Calculated properties

Compound  Symmetry  System  Functional  Result  experimental value
K2Ce(PO4)2  I41/amd, #141  r²SCAN-relaxed geometry  DD-r2SCANH with spin-orbit coupling  theoretical bandgap 4.69 eV  K2Ce(PO4)2 (P21/c): band gap 2.46 eV (optical absorption)
WB4  P63/mmc, #194  -  LAK  average volume per atom 8.4 Å³/atom  -
Sn2P2Se6  P21/c, #14  -  rVV10  theoretical smallest valence-to-conduction band separation at the same k-point 1.23 eV  band gap 1.73 eV (single crystal)
CsB3O5  P212121  -  rev-vdW-DF2  cell parameter a 6.202 Å; unit-cell parameter b 8.524 Å; lattice parameter c 9.179 Å  a = 6.18, b = 8.48, c = 9.17 Å (diffraction, on the paper's own axes)